PBE run on L12 ZrRh3 in Pm-3m finished: ΔHf = -0.69 eV per atom
PBE run on tongbaite (Cr3C2) finished: compression modulus = 322 GPa [experimental value: bulk modulus = 319 GPa (polycrystal, ultrasonic interferometry)]
PBE run on AlSb in F-43m finished: average volume per atom = 30.2 Å^3/atom [experimental value: volume = 28.86 Å³/atom (diffraction)]
PBEsol, at 300 K with vibrations, on the crystal relaxed again in that run on Re2P in Pnma finished: average volume per atom = 13.6 Å^3/atom [experimental value: volume = 13.62 Å³/atom (diffraction)]
PBE0 run on orthorhombic perovskite ZrBaS3 finished: unit cell dimension a = 7.114 Å, lattice parameter b = 9.988 Å, lattice parameter c = 7.005 Å [experimental value: a = 7.056, b = 9.962, c = 6.996 Å (distorted perovskite (GdFeO3 type), single crystal, 100 K, Pnma setting, single-crystal X-ray diffraction, on the paper's own axes)]
LAK run on 3C-SiC in F-43m finished: modulus of elasticity in shear (isotropic) = 211 GPa, isotropic Young's modulus = 480 GPa, polycrystalline Poisson's ratio ν = 0.138, elastic tensor component C11 = 419 GPa, elastic tensor component C12 = 122 GPa, elastic tensor component C13 = 122 GPa [experimental value: shear modulus = 192 GPa (zinc blende (3C, beta), quoted earlier experiment), Young's modulus = 420 GPa (β), Poisson's ratio = 0.14 (3C (β)), C11 = 390 GPa (cubic), C12 = 142 GPa (cubic)]
PBE run on chalcopyrite ZnGeAs2 in I-42d finished: modulus of elasticity in shear (isotropic) = 37.2 GPa, isotropic Young's modulus = 92.4 GPa, polycrystalline Poisson's ratio ν = 0.241, elastic tensor component C11 = 93.6 GPa, elastic tensor component C12 = 41.9 GPa, elastic tensor component C13 = 42.6 GPa
r2SCAN run on Hg3Tl2Se4 in C2/c finished: unit cell dimension a = 12.271 Å, lattice parameter b = 6.979 Å, lattice parameter c = 13.636 Å, crystallographic angle β = 115.59 °
r2SCAN run on K2Mn(SO4)2·2H2O in P-1 finished: binding energy per atom relative to free atoms = 4.20 eV per atom
SCAN run on fluorite-type SrCl2 in Fm-3m finished: TO(Γ) frequency = 151 cm^-1 [experimental value: zone-centre TO phonon = 147 cm⁻¹ (fluorite)]
vdW-DF2 run on CsTa3O12Se2 in P-3m1 finished: ΔHf = -2.39 eV per atom
HSE06+D3 run on awaruite (Ni3Fe) finished: elastic tensor component C33 = 280 GPa, elastic tensor component C44 = 163 GPa, elastic tensor component C66 = 163 GPa [experimental value: C44 = 124 GPa (298 K)]
AM05 run on brucite (MgO2H2) finished: compression modulus = 45 GPa [experimental value: bulk modulus = 39.6 GPa (brucite)]
B3LYP run on Pb3(B3O7)(NO3) in Pnma finished: unit cell dimension a = 10.698 Å, lattice parameter b = 8.177 Å, lattice parameter c = 11.406 Å [experimental value: a = 10.348, b = 7.891, c = 11.212 Å (293 K, diffraction, on the paper's own axes)]
HSE06 run on bixbyite In2O3 in Ia-3 finished: average volume per atom = 13.0 Å^3/atom [experimental value: volume = 12.94 Å³/atom (diffraction)]
RPBE run on alpha-GeTe in R3m finished: calculated band gap = 0.60 eV [experimental value: optical gap = 0.8 eV (crystalline, approximate absorption edge, probably Burstein-shifted above the true gap)]
PBE+D3 run on AlTi2C MAX phase in P63/mmc finished: average volume per atom = 13.5 Å^3/atom
r2SCAN run on coulsonite (V2FeO4) finished: compression modulus = 203 GPa
LDA run on GaTi2 in P63/mmc finished: average volume per atom = 15.0 Å^3/atom [experimental value: volume = 16.15 Å³/atom (diffraction)]
revPBE+D3 run on Y2C electride in R-3m finished: ΔHf = -0.34 eV per atom
optB86b-vdW run on Dy2Ba3P4S16 in Pbcn finished: average volume per atom = 24.5 Å^3/atom [experimental value: volume = 24.72 Å³/atom (293 K, diffraction)]
MS2 run on ThOS in P4/nmm finished: average volume per atom = 17.5 Å^3/atom [experimental value: volume = 17.62 Å³/atom (100 K, diffraction)]
BEEF-vdW run on perovskite ZnKF3 in Pm-3m finished: compression modulus = 65 GPa [experimental value: bulk modulus = 79.97 GPa (perovskite, 295 K, adiabatic, ultrasonic pulse)]
revTPSS run on antifluorite PbMg2 finished: elastic tensor component C33 = 67.6 GPa, elastic tensor component C44 = 27.5 GPa, elastic tensor component C66 = 27.5 GPa [experimental value: C44 = 30.9 GPa]
HSE06 run on carobbiite (KF) (remark: without LO-TO splitting) finished: top zone-centre optical mode = 175 cm^-1 [experimental value: highest zone-centre phonon = 185.8 cm⁻¹]
HSE06 run on BeI2 in I41/acd (remark: it relaxed far from the starting structure) finished: ΔHf = -0.69 eV per atom [experimental value: BeI2 (phase not stated): formation enthalpy = -189 kJ/mol (298 K)]
vdW-DF-cx run on FeB-type MnB in Pnma finished: net magnetization = 0.91 μB per atom [experimental value: saturation moment per atom = 0.96 μB]
PBEsol run on γ-CuI in F-43m finished: unit cell dimension a = 5.940 Å [experimental value: a = 6.05 Å]
LAK run on CsSbSe2 in P21/c finished: ΔHf = -0.83 eV per atom
LDA run on orthorhombic BeSiN2 in Pna21 finished: unit cell dimension a = 4.936 Å, lattice parameter b = 5.694 Å, lattice parameter c = 4.637 Å [experimental value: a = 4.977, b = 5.747, c = 4.674 Å (diffraction, on the paper's own axes)]
revPBE run on MoPt2-type VPt2 in Immm finished: net magnetization = 0.00 μB per atom
vdW-DF-cx run on Bi7O5F11 in C2 finished: ΔHf = -2.11 eV per atom